Computed values

4H-Au / DFT (LDA) / atomic volume 16.7 Å³/atom; vs measured: Au (Fm-3m): volume = 16.96 Å³/atom (diffraction)
rock salt InTe, under an applied pressure of 6 GPa / DFT-PBEsol / atomic volume 26.5 Å³/atom; vs measured: InTe (Fm-3m) at ambient pressure: volume = 29.22 Å³/atom (diffraction)